non-crystalline SiO₂ with 4.1 surface OH groups per square nanometer, reaction WF6 → WF5* + F* at a full inhibitor layer of bis(dimethylamino)dimethylsilane (bound by SiMe2(NMe2)2 + H* → SiC4H12N* + C2H7N; 2.1 per nm²), 1.45 nm² cell, gas at 10 Pa by transition-state theory on r2SCAN+rVV10 (remark: not checked against measurements; an unconfirmed saddle; one patch of a glass that a learned potential made; the slab has a lower form; with estimated vibrations) => log10(A / s⁻¹) for the reaction from the adsorbed state at 400 °C 10.6, lg(k/s⁻¹) for the reaction starting from the adsorbed state, 400 °C 0.2
the intermediate in the aqueous cleavage of the Al-O bond of [Al(OH)3-OSi(OH)3]⁻ (a cluster model of a silicate of Al) by F⁻, 3 further explicit waters, etchant at 1 mol/L, a path on which the metal first binds the new group; at this point: with the bond whole and a new group other than water on the metal by B3LYP-D4/C-PCM (remark: continuum solvation is poor at so high a charge) => length of the Al–O bond to the leaving group 1.743 Å, interatomic distance between Al and F in the new bond 1.720 Å, new bond–leaving group bond angle 108 deg
Ti [P6₃/mmc, #194], silver impurity atoms dissolved by optB86b-vdW on r2SCAN geometries (remark: the same calculation in r2SCAN missed its lab check on differences between solutes) => equilibrium activation energy for diffusion by the vacancy mechanism, relative to its most stable site 2.73 eV
non-crystalline InGaZnO₄ formed by cooling at 3 kelvin per picosecond, Zn atom (neighbours O at 1.90, 1.98 and 2.04 Å; H at 1.74 Å; nearest metal Ga at 2.85 Å; 1.74 Å from the defect) at an O vacancy holding one H (charge +1; as H on metal; the missing O was bonded to 2 In and 1 Zn; nearest metals Zn at 1.8 Å, In at 2.1 Å, In at 2.1 Å, Ga at 3.3 Å and Zn at 3.5 Å) by HSE06 on r2SCAN geometries (remark: such values missed their lab check; a learned potential made the glass) => ⁶⁷Zn NMR quadrupolar coupling parameter C_Q 24.8 MHz, asymmetry parameter η of the electric field gradient tensor 0.65
Ga–As bond scission in Ga(OH)₂(H₂O)-AsH₂, a molecular model of GaAs, via acidic hydrolysis with H₃O⁺ in water, 3 further explicit waters, etchant at 1 mol/L, hydrolysis by r2SCAN-D4/SMD//B3LYP-D4 (remark: this method missed its lab check; includes the metal's uptake of water; the metal may hold too few waters) => Gibbs energy change ΔG for forming the prereaction complex from the separated reactants at 25 °C -16.8 kJ/mol, free energy ΔG at 25 °C of the first activated complex, for transfer of H, taking the separated reactants as zero 44.0 kJ/mol, Gibbs energy of the reaction intermediate referenced to the infinitely separated reactants (bond still intact, nothing newly coordinated to the metal except water, 25 °C) 7.9 kJ/mol, free energy of the product complex with respect to the isolated reactants at 25 °C -0.8 kJ/mol
H-terminated 4H-SiC(0001) with bilayer steps, reaction H* + H* → H2(g) (recombinative desorption) at an atom of a step's edge and the lower terrace's nearest (C-H and Si-H), 2.62 nm² cell by rev-vdW-DF2//r2SCAN+rVV10 (remark: r2SCAN+rVV10 missed its lab check on barriers) => forward reaction barrier, Ea,fwd 3.74 eV, reverse barrier from the adsorbed products 0.21 eV
the gas-phase reaction SiH3(NsBu2) + NH3 → SiH3(NH2) + HNsBu2 by r2SCAN-D4//PBE0-D3(BJ) (remark: not checked against measurements) => reaction enthalpy ΔHr at T = 298 K -6.4 kJ/mol
CaSi [Cmcm, #63], point defect V(Si) by RPBE + defect scattering theory (remark: not checked against measurements) => direction-averaged residual resistivity per atomic percent in the dilute limit 50.7 μΩ cm per at.%
Ru(PF₃)₂/Ru(0001) adsorption system by rev-vdW-DF2 => net QTAIM charge on the adsorbate -0.15 e, work-function difference between the surface with and without the adsorbate, one adsorbate per 1.02 nm² 0.07 eV, highest harmonic vibrational frequency of the adsorbate 819 cm-1
layer of adsorbed NO on silicon-terminated TiSi₂ (111) with the C54 structure (Strukturbericht), 1.36 nm² cell by optB88-vdW//rev-vdW-DF2 (remark: not checked against measurements; the surface itself rearranges; at best metastable in rev-vdW-DF2; a structure isn't fully relaxed) => integral adsorption energy per adsorbate at 10.3 nm⁻² (negative if bound) -2.16 eV
gas-phase dissociative ionization e⁻ + BH2(OSiMe3) → BH(OSiMe3) + H⁺ + 2 e⁻ by ωB97M-V//ωB97X-D3(BJ) (remark: not checked against measurements) => thermochemical threshold Eth(0 K) 17.83 eV
SiCl on Si-terminated NiSi₂(111) by rev-vdW-DF2 => nearest-neighbor distance from adsorbate Si to surface Si 2.38 Å, d(Si_ads–Ni_surf), shortest 2.49 Å, r(Si–Cl) within the adsorbate 2.11 Å
an isolated pair of neutral Cr and I atoms, lowest electronic state found, classical scattering by the repulsive part of the potential, by centre-of-mass energy by scalar-relativistic CCSD(T) (remark: not checked against measurements) => transport cross section at 100 eV 4.71 Å², transport cross section at 300 eV 2.90 Å², transport cross section at 1000 eV 1.50 Å²
dimerized (100) face of Si₀.₅Ge₀.₅ (2×1 reconstruction, every dimer atom singly H-terminated), reaction Ge-H* + SiHCl3 → Ge-Cl* + SiH2Cl2, 1.22 nm² cell, gas at 10 Pa by transition-state theory on rev-vdW-DF2//r2SCAN+rVV10 (remark: this method missed its lab check on sticking probabilities; one random arrangement of the alloy) => activation energy of the reaction from the adsorbed state, from the local Arrhenius slope at 250 °C 1.23 eV, lg(k/s⁻¹) for the reaction starting from the adsorbed state, 250 °C 0.5, decadic logarithm of the reverse reaction rate constant, k in s⁻¹, at 250 °C 1.8, log10 of the fraction of impinging molecules that react at 250 °C -13.5
aqueous conversion of [RuF3(OH)(H2O)2]⁻ (octahedral, doublet) to [RuF3(OH)]⁻ (square planar, quartet), balanced by liquid water by r2SCAN-D4/SMD//B3LYP-D4 with no outer waters (remark: not checked against measurements) => Gibbs energy change under standard-state conditions at 25 °C -24.1 kJ/mol
Ge-I, (Si(Ge) + Hᵢ) complex, at the measured lattice, charge -1, C3v symmetry, atom: the defect's Si, with 1 H and 4 Ge as neighbours by DFT (r2SCAN) (remark: the cell may be too small) => Einstein frequency along the stiffest axis (all other atoms fixed) 384 cm-1, middle principal Einstein frequency of the atom with the rest of the lattice held fixed 384 cm-1, lowest vibrational wavenumber from the single-atom partial Hessian (all other atoms frozen) 325 cm-1
hydroxylated w-ZnO(0001) with 5.6 bridging OH nm⁻², reaction O-H* + SiMe3(NMe2) → O-SiMe3* + HNMe2 (SiMe3(NMe2) = (dimethylamino)trimethylsilane), 1.08 nm² cell, gas at 10 Pa by transition-state theory on HSE06-D3(BJ)//r2SCAN+rVV10 (remark: r2SCAN+rVV10 missed its lab check on sticking probabilities; a lower path may exist; includes a rearrangement of the surface; the polar slab has an unscreened field; with estimated vibrations) => lg(k/s⁻¹) for the reaction starting from the adsorbed state, 250 °C 3.5
rhombohedral YOF [R3̄m, #166], point defect Ru(Y) by DD-RSH-CAM (remark: less sure for a partly filled d or f shell; the host's gap may be too wide) => (+2/+3) level relative to the valence band maximum 1.97 eV, (+2/+3) level's depth below the conduction band minimum 6.55 eV, (+1/+2) level relative to the valence band maximum 2.95 eV, (+1/+2) level's depth below the conduction band minimum 5.58 eV, (0/+1) level relative to the valence band maximum 3.57 eV, (0/+1) level's depth below the conduction band minimum 4.96 eV
Heusler ScPd₂Ga by DFT (r2SCAN) (remark: the lattice has imaginary phonons at 295 K in one or more functionals) => lattice parameter a 6.336 Å [measured: a = 6.331 Å (polycrystal, Guinier powder XRD)]
indium gallium oxide (amorphous, 3 In per 1 Ga), O atom (bonded to 4 In; 2.82 Å from the defect) at interstitial H (charge +1; as a hydroxyl; nearest metals In at 2.5 Å, In at 2.7 Å, In at 2.7 Å, In at 2.9 Å and In at 3.0 Å) by DFT (r2SCAN) (remark: such values missed their lab check; a learned potential made the glass; includes a lasting rearrangement of the glass) => ¹⁷O quadrupole coupling constant (C_Q) 2.29 MHz, asymmetry parameter η of the electric field gradient tensor 0.45
amorphous HfO2 with 6.7 OH per nm², reaction [C6H6N]* + Ru(tmm)(CO)3 → [C6H6N]Ru(tmm)(CO)2* + CO (Ru(tmm)(CO)3 = tricarbonyl(trimethylenemethane)ruthenium) at a full inhibitor layer of aniline (bound by aniline + OH* → C6H6N* + H2O; 4.2 per nm²), less one molecule per cell,, 1.19 nm² cell by rev-vdW-DF2//r2SCAN+rVV10 (remark: not checked against measurements; one patch of a glass that a learned potential made) => reaction energy to the adsorbed products, relative to the separated reactants 1.39 eV, reaction energy including product desorption, relative to the separated reactants 1.51 eV
dissociation of adsorbed BHF into adsorbed BF and H on Ir(111) by rev-vdW-DF2 (remark: this method missed its lab check; the saddle is mainly another motion than the bond's breaking) => reaction barrier measured from the adsorbed reactant 0.06 eV
amorphous In-Ga-Zn oxide (In:Ga:Zn = 4:2:3), In atom (bonded to 6 O; 3.69 Å from the defect) at an O vacancy holding one H (charge -1; as H on metal; the missing O was bonded to 1 In, 1 Ga and 2 Zn; nearest metals Zn at 1.6 Å, In at 2.0 Å, In at 2.2 Å, Zn at 2.3 Å and Ga at 3.0 Å) by HSE06 on r2SCAN geometries (remark: such values missed their lab check, which had only other elements; a learned potential made the glass; it may ionize in a larger cell; metals trap two of the electrons, and in HSE06 such forms are almost never as stable as charge +1; the sign means little, as η is near 1) => ¹¹⁵In NMR quadrupolar coupling parameter C_Q 108 MHz
stack of ZrO₂ (monoclinic, (010) orientation) between TiN(001) electrodes with its oxygen content raised by 5.5 atoms/nm², O atom (bonded to 4 Zr at 2.20 to 2.23 Å; 4.4 Å into the monoclinic ZrO2(010) from the electrode's outer plane) in a stack by PBEsol ΔSCF on r2SCAN geometries (remark: atoms' shifts narrowly missed their lab check; one small model of the interface; the shift's zero is unsure by a few tenths of an eV) => O 1s core-level shift with respect to the mean binding energy 3–5.5 Å from the metal in m-ZrO₂(010) 0.08 eV, initial-state O 1s CLS vs. the mean line in m-ZrO₂(010) 3–5.5 Å from the metal 0.08 eV, final-state component of ΔEB(O 1s) relative to the average over sites 3–5.5 Å from the metal in monoclinic ZrO₂(010) 0.00 eV
MoCl₅ on β-Si₃N₄(0001) with surface coverages of 6.0 OH/nm² and 6.0 NH/nm², coverage 0.67 per nm², intact by r2SCAN+rVV10 (remark: the surface is metastable, as it has a lower form; a bond of the surface opens) => distortion energy of the surface on adsorption 2.13 eV, ΔE_def of the adsorbate 1.16 eV, interaction energy between the deformed adsorbate and the deformed surface -4.78 eV, adsorption energy contribution from nonlocal vdW correlation -0.53 eV, zero-point energy change upon adsorption (ΔZPE) 0.03 eV, highest harmonic wavenumber of the adsorbate 417 cm-1
gas-phase reaction C6H5NH2 + Si(OCH3)(OSiH3)3 → CH3OH + Si(OSiH3)3(NHC6H5), second reactant: a molecular model of a methoxy group; surface modeled: silica by transition-state theory with Eckart tunneling on PW6B95-D3(BJ)//ωB97X-D3(BJ) (remark: not checked against measurements) => common logarithm of the high-pressure limiting rate coefficient in cm³ molecule⁻¹ s⁻¹ at 100 °C -36.0, common logarithm of the high-pressure limiting rate coefficient in cm³ molecule⁻¹ s⁻¹ at 200 °C -32.2, common logarithm of the high-pressure limiting rate coefficient in cm³ molecule⁻¹ s⁻¹ at 300 °C -29.7, common logarithm of the high-pressure limiting rate coefficient in cm³ molecule⁻¹ s⁻¹ at 400 °C -27.9
W [Im3̄m, #229], isolated 1.12 nm thick (110) slab, 5 atomic layers by DFT (r2SCAN) (remark: this method missed its lab check on elements' work functions) => WF 4.82 eV
H_i point defect near the interface of a-Al₂O₃ on a-In₃GaZn₂O₈, 2.5 Å into the amorphous In3GaZn2O8 from interface 1, bonded to 1 O at charge +1, bonded to 1 O at charge -1 by TASK (remark: one site in one model; shallow levels aren't counted) => q for E_VBM ≤ EF ≤ E_CBM in a-In₃GaZn₂O₈ 1 e
cleavage of free GeHBr⁺ into GeBr and H with the charge retained on the H fragment by ωB97M-V//ωB97X-D3(BJ) (remark: not checked against measurements) => energy change on dissociation at 0 K 7.01 eV
gas-phase reaction Mo(EtCp)(CO)2(NO) + NH3 → Mo(NH2)(CO)2(NO) + EtCpH by PBE0-D3(BJ) (remark: not checked against measurements; the saddle lies below the separated products; the barrier from the reactants' complex may be much higher) => single-step enthalpy barrier at 298 K from separated reactants 156.0 kJ/mol, entropic term ΔS‡ of the one-step barrier at 298 K and 1 bar, measured from separated reactants -150 J/(mol K)
polar orthorhombic (Pca21) ZrO2 with In on 6.25% of the cation sites and compensating vacancies on 1.56% of the O sites, stress-free, one quasi-random Zr30In2O63 cell, uniform polarization reversal through the tetragonal structure by DFT (PBEsol) (remark: the same calculation in r2SCAN+rVV10 missed its lab check; real films switch at far lower fields) => homogeneous-switching coercive field from the path's steepest slope, forward 8.0 MV/cm, theoretical intrinsic coercivity from the steepest slope of the polarization-reversal path, backward 8.6 MV/cm
CsCl-type MgAu by hybrid DFT (HSE06) (remark: not checked against measurements) => resistivity–mean free path product, constant-λ approximation 8.83 ×10⁻¹⁶ Ω m²